First-principles data

When ZrV$_5$CN$_5$ in P3m1 is calculated with LDA, the DOS near E$_F$ (about ±0.4 eV) is 0.470 states/eV per atom.
When GeSi14C in P3m1 (+1.6% uniaxial strain along [11-20], other dimensions held) is calculated with PBEsol, the DOS near E$_F$ (about ±0.4 eV) is 0.078 states/eV per atom, the total energy per atom referenced to zero strain is 2.367 meV atom⁻¹ and the uniaxial tensile stress (negative in compression) is 2.564 GPa.
When TaNbW$_2$ in C2/m (C2/m ordering, 67% unlike pairs) is calculated with PBE, the DOS near E$_F$ (about ±0.4 eV) is 0.700 states/eV per atom and the energy relative to the ordered P2/m structure is -5.249 meV atom⁻¹.
When antiperovskite Mn$_3$GaC in Pm$\bar{3}$m (non-spin-polarized) is calculated with PW91, the DOS near E$_F$ (about ±0.4 eV) is 1.591 states/eV per atom and the E − E$_{FM}$ (FM-initialized reference) is 213.1 meV per Mn atom.
We ran PBE on HfTi3Ge2Si6 in P2 and found that its DOS near E$_F$ (about ±0.4 eV) is 0.363 states/eV per atom.
When FeNi$_2$O$_4$ in Fd$\bar{3}$m ((001) in-plane biaxial strain of -2.25%, no out-of-plane cell relaxation) is calculated with PBEsol (remark: doubtful), the DOS near E$_F$ (about ±0.4 eV) is 0.705 states/eV per atom, the total energy per atom referenced to zero strain is 15.62 meV atom⁻¹ and the mean in-plane stress (negative in compression) is -12.38 GPa.
We ran PBE+D3(BJ) on MoVS$_4$ in P$\bar{3}$m1 (-1% uniaxial deformation along [1$\bar{1}$00]) and found that its DOS near E$_F$ (about ±0.4 eV) is 0.279 states/eV per atom, its spin polarization near E$_F$ is -16.61 %, its maximum local spin moment is 0.701 Bohr magnetons, its total energy per atom referenced to zero strain is 1.110 meV atom⁻¹ and its uniaxial tensile stress (negative in compression) is -1.972 GPa.
We ran PBE on LaTi2NbO7 in Cmcm and found that its DOS near E$_F$ (about ±0.4 eV) is 0.508 states/eV per atom, its spin polarization near E$_F$ is 67.47 % and its maximum local spin moment is 0.586 Bohr magnetons.
We ran PBEsol on TaMoN$_2$ in C2/m and found that its DOS near E$_F$ (about ±0.4 eV) is 0.377 states/eV per atom.
When TaAl$_5$ in P6$_3$22 is calculated with TPSS (remark: doubtful), the DOS near E$_F$ (about ±0.4 eV) is 0.465 states/eV per atom.
When Hf2ZrTaO8 in Pmm2 is calculated with r2SCAN (remark: doubtful), the DOS near E$_F$ (about ±0.4 eV) is 0.279 states/eV per atom.
We ran PBEsol on Ti$_3$MoS$_2$Se$_6$ in P3m1 (fixed W$_3$MoS$_2$Se$_6$ cell) and found that its DOS near E$_F$ (about ±0.4 eV) is 0.426 states/eV per atom.
We ran LDA on geversite (PtSb$_2$) and found that its DOS near E$_F$ (about ±0.4 eV) is 0.191 states/eV per atom.
When trigonal Mo3ReS5Se3 in No. 156 (+1.6% (0001) biaxial strain, out-of-plane dimension fixed) is calculated with PBE+D3(BJ), the DOS near E$_F$ (about ±0.4 eV) is 0.240 states/eV per atom, the spin polarization near E$_F$ is 15.62 %, the maximum local spin moment is 0.289 Bohr magnetons, the total energy per atom referenced to zero strain is 5.876 meV atom⁻¹ and the mean in-plane stress (negative in compression) is 3.142 GPa.
We ran PBE on Na$_2$IrO$_3$ in C2/m and found that its DOS near E$_F$ (about ±0.4 eV) is 0.471 states/eV per atom, its spin polarization near E$_F$ is -42.54 % and its maximum local spin moment is 0.609 Bohr magnetons. Experimentally, it has an ordered moment of 0.22 μB (single crystal, for Ir, single-crystal neutron diffraction).
When ZrMo$_2$N$_3$ in P6$_3$22 is calculated with r2SCAN, the DOS near E$_F$ (about ±0.4 eV) is 0.394 states/eV per atom.